Simulation summary

Q: What does DFT-PBEsol give for a (10-10)-oriented hexagonal Laves phase ZrOs2 surface (d_slab = 9.0 Å)?
A: The DOS near EF (about ±0.2 eV) is 1.155 states/eV per atom.

Task: estimate the DFT-PBE result for Ta substituting for Zr in Zr2MoRh3 (R-3m) (under -1.5% of biaxial strain in the (0001) plane ({111} on the underlying cubic axes), 1 in 8).
Answer: substitution energy 0.99 eV

Task: estimate the PBE0 result for Mg substituting for In in InGaS2 (P-6m2) (1 in 8).
Answer: calculated largest gap near EF 1.541 eV and calculated E_gap (HOMO-LUMO) 0.000 eV

Experimentally, undoped ScNiSb (F-43m) has a band gap of 0.38 eV (Arrhenius fit of resistivity).
Task: estimate the DFT-r2SCAN result for a neutral antimony-on-scandium antisite defect (SbSc) in half-Heusler ScNiSb (48-atom host supercell).
Answer: calculated largest gap near EF 0.340 eV and calculated E_gap (HOMO-LUMO) 0.340 eV

Task: estimate the r²SCAN+rVV10 result for Cr substituting for W in WMoS4 (P-6m2) (1 in 4) (remark: doubtful: it includes the strain energy of another functional's geometry).
Answer: substitution energy 0.95 eV

Q: What does DFT (LDA) give for the (10-11) surface of CaAl2Si2-type BaCd2As2 (P-3m1) (10.4 Å film) (remark: doubtful: it includes the strain energy of another functional's geometry)?
A: The surface energy γ is 0.83 J/m2.

Task: estimate the DFT-PBEsol result for arsenic incorporated on the selenium sublattice (AsSe) in ordered MgSe0.25Te0.75 (P-4m2) (1 in every 4 substituted).
Answer: net spin magnetization integrated over the cell 1.001 μ_B and largest single-site spin moment (m_max) 0.287 μ_B

Q: What does DFT-r2SCAN give for Mg6S2Se3Te (Pm)?
A: The directionally averaged hole effective mass (harmonic mean) is 0.586 mₑ.

Task: estimate the PET-OMAD-S (machine-learned potential) result for a neutral lithium vacancy defect (VLi) (next to 4 Li and 4 Rh) in Li2RhGa (F-43m) (32-atom supercell, referenced to the pure elements).
Answer: E_f 1.12 eV

When Pt3Mn (Pm-3m) is measured, the ordered moment is 3.6 μB (Cu3Au type, for Mn, 77 K, atomically ordered).
Q: What does DFT-PBE give for L12 Pt3Mn (Pm-3m)?
A: The DOS near EF (about ±0.2 eV) is 0.811 states/eV per atom, the spin polarisation near the Fermi level is 21.61 % and the largest single-site spin moment (m_max) is 3.807 μ_B.

Experimentally, the (0001) surface of Ti (P63/mmc) has a work function of 4.45 eV ((0001) face).
Task: estimate the optB88-vdW result for a (0001)-oriented alpha-Ti surface (P63/mmc) (d_slab = 6.8 Å).
Answer: work function Φ 4.76 eV

Q: What does DFT-PBE give for a neutral C vacancy (site 3 of 3) in Pb2Si3C5 (C2) (30-atom cell, from the pure elements)?
A: The E_f is 1.11 eV.

Task: estimate the RPBE result for a (010)-oriented MnP-type NiGe surface (d_slab = 6.9 Å).
Answer: DOS near EF (about ±0.4 eV) 0.587 states/eV per atom

Q: What does RPBE give for a thin film exposing the (0001) face of Y2O3 (thickness t ≈ 10 Å)?
A: The E_vac − E_VBM is 3.40 eV.

Task: estimate the DFT-PBE result for arsenic incorporated on the sulfur sublattice (AsS) in a sheet of TaS2 (in-plane εxx = εyy = +1%, 1/24 substitution).
Answer: lattice constant a 3.373 Å, thickness d from the bottommost to the topmost atom 3.412 Å, ⟨dNN⟩ (dopant site, 3-fold coordination) 2.635 Å and areal strain based on area per atom 0.000 %

Q: What does DFT-PBEsol give for Cr3Si (Pm-3n)?
A: The DOS near EF (about ±0.4 eV) is 0.708 states/eV per atom.

Task: estimate the DFT-r2SCAN result for a (100)-oriented rutile GeO2 surface (P42/mnm) (d_slab = 4.4 Å).
Answer: E_vac − E_VBM 9.01 eV

Task: estimate the HSE06@PBE result for the (101) surface of Bi2O2Se (I4/mmm) (11.1 Å film).
Answer: calculated band-gap energy 2.11 eV

As measured, Nb2O5 (C2/m) has a volume of 14.64 Å³/atom (diffraction).
Q: What does MACE-MPA-0 (machine-learned potential) give for R-Nb2O5?
A: The volume is 14.7 Å3/atom.

Experiment gives KTaO3 (perovskite, Pm-3m) a formation enthalpy of -1408 kJ/mol (powder, calorimetry).
Task: estimate the BLYP result for KTaO3 (R-3).
Answer: formation energy per atom -2.87 eV atom⁻¹

Experiment gives LiAlO2 (P41212) a volume of 10.43 Å³/atom (345 K, diffraction).
Q: What does DFT-PBEsol give for alpha-LiAlO2 (R-3m)?
A: The volume is 8.0 Å3/atom.

Task: estimate the DFT-PBEsol result for the (11-20) surface of AgCu2Sn (P-6m2) (4.1 Å film) (remark: doubtful).
Answer: work function Φ 4.40 eV

Q: What does MACE-MPA-0 (machine-learned potential) give for SnSi5 (P2/m)?
A: The G_VRH is 37.67 GPa, the E_VRH is 97.10 GPa, the ω_max(Γ) of the simulation cell is 425.3 1/cm, the Poisson's ratio (Voigt–Reuss–Hill average) is 0.289, the Vickers hardness HV from an empirical formula is 5.688 GPa and the polycrystalline P-wave velocity is 6.330 km/s.

Q: What does DFT-PBEsol give for Ga2CO (P3m1)?
A: The lattice constant a is 3.300 Å and the cell parameter along the c axis is 5.229 Å.